Calculated properties

* 3R-tungsten disulfide (R3m): r2SCAN+rVV10 cell volume per atom 18 Å³ per atom [experiment: volume = 17.74 Å³/atom (diffraction)]
* Au1 Cs1 O2 (C2/m): DFT-HSE06 computed minimum direct band gap 2.980 eV
* S5 Te1 Zr3 (P31m): HISS computed band-gap energy 1.7 eV
* Cu2 Pt1 (Fm-3m): HSE12s density of states within about 0.2 eV of the Fermi energy 0.278 states/eV per atom, mean carrier speed at the Fermi energy 4.437 10⁵ m/s
* Nb1 Rh2 Zn1 (Immm): PBEsol+DMFT largest long-lived d-shell local moment in the paramagnetic state 0.137 μ_B, max. instantaneous d moment 1.698 μ_B, effective mass enhancement 1.135
* Nb2 Se5 (C2/m): MACE-MPA-0 (machine-learned potential) (remark: doubtful: it relaxed to a cell whose proportions differ from the given one's by over 8%) bulk elastic modulus 20 GPa
* Hf1 Pt1 S8 V2 (C2/m): DFT-r2SCAN enthalpy of formation -1.0 eV per atom
* KNa2H2F (Amm2): DFT-HSE06 (remark: doubtful: it includes the strain energy of another functional's geometry) mixing energy relative to K3H2F and Na3H2F in the I4/mmm structure 44.53 meV per atom
* MgAgZn2Se4 (I-42m): DFT-PBEsol enthalpy of formation -0.6 eV per atom
* Sr2CdB2O6 (C2/m): GW (G₀W₀@HSE06) computed band-gap energy 5.9 eV
* C3 Nb1 Ta3 W2 (P3m1): DFT-r2SCAN cell volume per atom 13 Å³ per atom
* Ag3 Pt1 (Pm-3m): rMS-RPBEl cell volume per atom 16 Å³ per atom
* Al2 B2 Ca1 O7 (R32): N12 (remark: doubtful) hole effective mass (harmonic mean over directions) 4.811 m_e
* As2 Ba1 La1 Ni2 (P-3m1): DFT-r2SCAN cell volume per atom 22 Å³ per atom
* InP (indium phosphide), +3.6% [110]/[001] shear strain: WC ΔE vs. the undeformed cell 4.415 meV per atom, τ 1.545 GPa
* H1 La1 S1 (P-6m2): DFT-HSE06 computed minimum direct band gap 3.447 eV
* Cd1 In2 O6 Si1 (R3), in the unit cell of ZnIn2SiO6: rVV10 computed minimum direct band gap 2.064 eV
* Ga1 La1 Li2 O4 (I-42m): MACE-MPA-0 (machine-learned potential) enthalpy of formation -2.6 eV per atom
* Al8 Hg1 Pt3 (Pm-3m): DFT-r2SCAN calculated density 7.762 g/cc, ⟨dNN⟩ 2.567 Å, lattice parameter a 5.984 Å, mean bond length between the Hg site and its 8 nearest neighbours 2.711 Å
* Al5 Ru3 (P4mm): HISS computed band-gap energy 0.0 eV
* Ag1 P1 Se1 (Pnma): SOGGA density of states within about 0.4 eV of the Fermi energy 0.155 states/eV per atom
* Ag1 Ba1 Hf1 Na1 Se4 (I-4): DFT-PBEsol lowest optical-branch frequency at the BZ center (negative for an imaginary mode) 24.41 cm-1
* Ba3InO (Pm-3m), +1% biaxial strain in the (001) plane: TM cell volume per atom 33 Å³ per atom
* VRu2Si (Fm-3m), at 7.5 GPa: r2SCAN-L (remark: not the ground state) cell volume per atom 13 Å³ per atom